First-principles data

Ti2Co (space group I4/mmm), (101) surface, 11.3 Å film / PBEsol / calculated energy gap: 0.00 eV; vs experimental value: bulk Ti2Co (Fd-3m): band gap 0 eV (a metal, no gap)
(001) NaCl-type cerium monoxide surface, 9.8 Å film / LDA / WF: 1.47 eV
Sr3RhN3 (space group #176), rhodium-site indium, 1 in 4 / LDA / density of electronic states g(E) within roughly 0.4 eV on either side of the Fermi level: 0.624 states/eV per atom
Sc2Cu6Ge (space group C2/m) / LDA / density of electronic states g(E) within roughly 0.4 eV on either side of the Fermi level: 0.539 states/eV per atom